DFT results

Crystal & Symmetry & Method & Average volume per atom [Å³/atom] & measured \\
\hline
molybdenum(V) fluoride & C2/m & LAK & 13.4 & volume = 14.65 Å³/atom (diffraction) \\
CdCl2-type nickelous chloride & R-3m & r2SCAN meta-GGA & 20.8 & volume = 20.31 Å³/atom (diffraction) \\